Calculated properties

We ran rSCAN on wurtzite-stannite Cu2GeMnS4 and found that its largest local magnetic moment (spin contribution) is 4.219 μ_B. When it is measured, the ordered moment is 4.3 μB (for Mn, neutron diffraction).

We ran optB88-vdW on monoclinic ordered MoS1.5Se0.5 (space group P21/m) and found that its theoretical energy band gap is 0.80 eV. Measurements on MoS1.5Se0.5 (alloy, P63/mmc) find an optical gap of 1.79 eV (1 layer, photoluminescence).

We ran PBE+D3 on substitutional B on the Si site (B_Si) (site 2 of 2) in α-N4Si3 (1/12 substitution) (remark: doubtful) and found that its total magnetization of the cell is 0.000 μ_B and its largest local magnetic moment (spin contribution) is 0.000 μ_B.

When a 2D form of rhombohedral Bi2Te3 (space group R-3m) (2-layer stack) is calculated with vdW-DF-C09, the E_vac − E_VBM is 5.01 eV. When Bi2Te3 (R-3m) is measured, the ionisation energy is 5.3 eV (photoemission threshold).